Simulation summary

crystal & space group & system & method & remark & theoretical bandgap [eV] & observed \\
\hline
Cd3MgTe4 & P3m1 & - & HSE06 & - & 1.83 & - \\
Mo2Ru3 & I4/mmm & constrained to the V2Ru3 lattice & HSE06 & - & 0.00 & - \\
AsIn3Te4Zn & P1 & - & PBEsol & - & 0.62 & - \\
As2In4NP & P3m1 & (10-10)-plane biaxial strain: -1.5% & r²SCAN+SOC & - & 0.00 & - \\
CdPb3SeTe3 & R3m & - & r²SCAN0 & - & 1.59 & - \\
FeLa2NaO6 & R-3 & - & HSE06 & doubtful: two programs disagree under PBEsol & 2.83 & - \\
Ba4PbSe4Te & I4/m & - & HSE06 & - & 2.40 & - \\
Au2CdSiTe4 & I-4 & on the lattice of Au2ZnSiTe4 & TPSSh & - & 0.61 & - \\
CaSnO3 & Cmcm & +2% uniaxial strain along [100], other dimensions held & r²SCAN0 & - & 5.23 & unstrained CaSnO3 (orthorhombic perovskite): band gap = 4.4 eV \\
potassium tantalate & Pm-3m & (110)-plane biaxial strain: -0.75% & LAK & - & 2.84 & unstrained KTaO3 (Pm-3m): band gap = 3.6 eV (powder, diffuse reflectance absorption spectroscopy) \\
GeTa & Pnma & - & HISS & - & 0.00 & - \\
LiNaO & P4/nmm & - & GW (G0W0@HSE06) & - & 4.64 & - \\